First-principles data

At the HISS level, Mn2SiSe4 (Cmmm) (remark: doubtful) shows a calculated smallest direct gap of 1.637 eV.
According to MS2, ZrTiPt (I4mm) has a density of states within about 0.2 eV of the Fermi level of 0.563 states/eV per atom and a mean Fermi velocity of 4.778 10⁵ m/s.
At the DFT (PBEsol) level, Mg3BN3 (P4/mmm) ([110] axis strained uniaxially by -1.2%) shows an energy relative to the unstrained cell of 0.771 meV/atom and a uniaxial stress, positive in tension of -1.890 GPa.
At the rVV10 level, Hf4Si2AsPTe4 (I-42m) shows a bulk modulus of 50 GPa.
At the N12 level, Pd2Al (C2/m) shows a density of states within about 0.2 eV of the Fermi level of 0.354 states/eV per atom.
At the rev-vdW-DF2 level, V2Pd5Pt (I4/mmm) (remark: doubtful: it includes the strain energy of another functional's geometry) shows a formation energy of -0.27 eV per atom.
At the rVV10 level, N2S3O2 (C2/c) shows a volume of 16.9 Å³ per atom.
At the hybrid DFT (HSE06) level, Ta3Nb5Au2 (Amm2) (pressurized to 2 GPa) shows a volume of 17.5 Å³ per atom.
At the PBEsol+SOC level, Ge shows a density of states within about 0.4 eV of the Fermi level of 0.043 states/eV per atom.
According to hybrid DFT (HSE06), CoIrPt8 (P4/m) has a net magnetic moment of 0.57 μB per atom.
According to DFT (LDA), Cd4SnS5 (I4/mmm) has a density of states within about 0.2 eV of the Fermi level of 0.140 states/eV per atom.
According to MACE-MPA-0 (machine-learned potential), ScAgPdIn (F-43m) has a bulk modulus of 90 GPa.
According to TPSS, Lu2In2GaN5 (R-3m) has a mean electron effective mass of 0.13 electron masses.
According to DFT (PBEsol), Tl2BaSn2Te4 (C2/m) has a shear modulus (Hill average) of 13.50 GPa, a Young's modulus (Hill average) of 34.83 GPa, a Poisson's ratio (Hill average) of 0.290, a longitudinal speed of sound in a polycrystal of 2.570 km/s and a transverse speed of sound in a polycrystal of 1.396 km/s.
In the lab, NbB2 (P6/mmm) shows a resistivity of 32 μΩ cm (300 K). At the DFT (r2SCAN) level, AlB2-type NbB2 (P6/mmm) shows a resistivity at 300 K of 9.9 μΩ cm.
According to DFT (r2SCAN), FrAu2CuS2 (C2/m) has a formation energy of -0.59 eV per atom.
According to SevenNet-l3i5 (machine-learned potential), Mg2Rh (C2/m) has a volume of 17.1 Å³ per atom.
At the hybrid DFT (HSE06) level, WAg5 (R32) (remark: without LO-TO splitting) shows a highest zone-center phonon frequency of 168 cm⁻¹.
According to DD-PBE0, BeZn3S2Se2 (Cmm2) (-0.5% biaxial strain parallel to (001)) has a calculated band gap of 3.38 eV.
At the PBEsol+D3 level, In4P3As (P3m1) (remark: without LO-TO splitting) shows a highest zone-center phonon frequency of 337 cm⁻¹.
According to hybrid DFT (HSE06), Hf3Ti3In2 (C222) has a highest zone-centre vibration of the computed cell of 249.5 cm⁻¹ and an energy of mixing from Ti3In and Hf3In in the I4/mmm structure of 28.88 meV/atom.
According to DFT (LDA), SrCaO2 (R-3m) (remark: doubtful: it includes the strain energy of another functional's geometry) has a formation energy of -3.18 eV per atom.
At the SCAN+rVV10 level, Zn5STe4 (Imm2) (remark: doubtful: the cell isn't fully relaxed) shows a hole mass (harmonic mean over directions) of 0.355 m_e.
At the hybrid DFT (HSE06) level, CsRbSeF6 (P3m1) shows an elastic Debye temperature of 160.0 K.
At the DFT (r2SCAN) level, ErMnCo4 (F-43m) shows a density of states within about 0.2 eV of the Fermi level of 0.984 states/eV per atom, a spin polarisation near the Fermi level of -74.93 % and a largest spin moment on one atom of 3.888 μB.
According to DFT (PBEsol), V2Ru3Zn (P4/mmm) (-0.8% uniaxial strain along [001]) has a lowest optical phonon at the zone centre (negative if imaginary) of 120.3 cm⁻¹.
At the DFT (LDA) level, ZrRh2Li (P4/mmm) shows a density of states within about 0.2 eV of the Fermi level of 0.440 states/eV per atom and a mean Fermi velocity of 5.163 10⁵ m/s.
In the lab, CsI (Pm-3m) shows a refractive index of 1.74. At the G0W0+BSE level, NaCl-type CsI shows a refractive index at 589 nm with excitons of 1.735.
At the DFT (r2SCAN) level, Zn5SSe4 (R3m) shows a volume of 22.1 Å³ per atom.
At the hybrid DFT (HSE06) level, Cs2NaAsBr5Cl (I4mm) shows a density of 3.878 g/cm³, a mean distance to the nearest neighbour of 2.879 Å, a lattice constant a of 7.916 Å, a lattice constant c of 10.91 Å, a mean distance from Br to its 2 nearest neighbours of 2.806 Å and a mean distance from Cl to its 2 nearest neighbours of 2.636 Å.
Measurements on unstrained ZrS2 (1T trigonal (phase I), P-3m1) find a highest zone-centre phonon of 332.7 cm⁻¹ (powder, Raman scattering). According to rev-vdW-DF2, ZrS2 (P63mc) ((0001) in-plane biaxial strain of -4.5%, no out-of-plane cell relaxation) (remark: without LO-TO splitting) has a highest zone-center phonon frequency of 375 cm⁻¹.
According to hybrid DFT (HSE06), Cd3Au2Zn (P4/mmm) has a density of states within about 0.2 eV of the Fermi level of 0.233 states/eV per atom.